Calculated properties

1. pyrite-type RuTe2: LAK cell volume per atom 23.6 Å³/atom; vs expt.: volume = 21.75 Å³/atom (diffraction)
2. BiKF4 in No. 141: SevenNet-l3i5 (machine-learned potential) formation energy from the elements -2.65 eV/atom